Computed values

[HSE06] Sn₆Ru₅Fe [C2/m, No. 12]: atomic volume = 19.3 Å³ per atom
[r²SCAN] CdCa₂O₃ [C2/m, No. 12]: atomic volume = 13.6 Å³ per atom
[PBEsol] MoNbN₂ [R3̄m, No. 166], at 3 GPa: atomic volume = 10.1 Å³ per atom
[GFN1-xTB (tight binding)] ordered Ge₁.₂₅Si₁.₇₅C [Pm, No. 6]: atomic volume = 16.8 Å³ per atom
[HSE12s] Cu₄Au₄Ge [I4/mmm, No. 139]: atomic volume = 15.3 Å³ per atom
[PBEsol] C₂Si₃ [Imma, No. 74]: atomic volume = 12.1 Å³ per atom
[MACE-MPA-0 (machine-learned potential)] Ni₄ZrHf₂Si₄ [Immm, No. 71], +1% uniaxial strain along [001]: atomic volume = 14.3 Å³ per atom
[SevenNet-l3i5 (machine-learned potential)] B19 TiPd [Pmma], -3.6% uniaxial strain along [100]: atomic volume = 15.8 Å³ per atom; vs observed: unstrained TiPd (Pm-3m): volume 16.08 Å³/atom (diffraction)
[r²SCAN+rVV10] NiCoTi₂Ge₂ [Pmc2₁, No. 26]: atomic volume = 13.5 Å³ per atom
[rev-vdW-DF2] AgCN [R3m], +1% biaxial strain in the (11-20) plane: atomic volume = 18.6 Å³ per atom
[PBEsol] triple perovskite barium nickel niobate, -2.25% uniaxial strain along [11-20]: atomic volume = 13.1 Å³ per atom
[SOGGA11] Lu5Se4S [I4/mmm]: atomic volume = 22.0 Å³ per atom